DFT results

Ti2SiGe in Pmmm by DFT-PBEsol → volume 14.8 Å^3/atom
InGaN2 in P3m1, -4.5% uniaxial strain along [1-100] by DFT (LDA) → wavenumber of the lowest-lying optical phonon at the Brillouin zone centre (negative if imaginary) 96.08 cm-1
InBAsSb in R3m by DFT (LDA) → volume 20.4 Å^3/atom
HgCdS2 (mercury cadmium sulfide) in P63mc, +0.75% shear strain between [0001] and [11-20] by B3PW91 → calculated direct gap Eg,dir 1.345 eV
BaYMnO4 in Pnma by PBE+U → volume 13.8 Å^3/atom
Co2Ni2Cu intermetallic in R3m, -0.75% biaxial strain in the (0001) plane by DFT (LDA) → volume 10.1 Å^3/atom
AlBN2 in R3m, +1% biaxial strain in the (0001) plane by DFT-r2SCAN → elastic strain energy 2.708 meV atom⁻¹, mean biaxial stress (tension positive) 5.722 GPa
Nb2MoGe2Si4 in Cm by DFT-PBEsol → DOS within ~0.2 eV of EF 0.304 states/eV per atom
CaH4ZnO4, two-dimensional (2D) nanosheet, +0.5% biaxial strain in its plane by rev-vdW-DF2 → elastic strain energy 0.225 meV atom⁻¹, average in-plane stress (tensile positive) 0.355 N/m
HfVSe4 (hafnium vanadium selenide), two-dimensional (2D) nanosheet, +1% biaxial strain in its plane by DFT-PBEsol → E_vac − EF 5.41 eV
InGaP2 (indium gallium phosphide) in P3m1 by DFT-PBEsol → mass density 4.508 g/cm3, mean NN distance 2.419 Å, unit-cell parameter a 3.987 Å, unit cell dimension c 13.19 Å, ⟨dNN⟩ (P site, 4-fold coordination) 2.454 Å
B2 RuAl, +2.4% biaxial strain in the (001) plane by MACE-MPA-0 (machine-learned potential) → wavenumber of the lowest-lying optical phonon at the Brillouin zone centre (negative if imaginary) 257.8 cm-1
Nb2O5 (niobium oxide) in I4/mmm by SevenNet-l3i5 (machine-learned potential) → volume 19.7 Å^3/atom [measured: Nb2O5 (C2/c): volume = 11.91 Å³/atom (diffraction)]
CdZnS2 in P-4m2, -4.5% uniaxial strain along [100] by HSE06@PBE → calculated direct gap Eg,dir 2.189 eV
VOF3 in P21/c, -0.75% biaxial strain in the (010) plane by PBE+D3(BJ) (remark: doubtful) → direction-averaged hole mass mh (harmonic mean) 6.401 m_e
InAl2Sb3 in P3m1 by DFT-PBE → C13 23.12 GPa, C33 89.88 GPa, C44 22.81 GPa, ν_VRH 0.259, calculated Vickers hardness (empirical relation) 3.897 GPa, polycrystalline longitudinal elastic wave velocity vl 4.167 km/s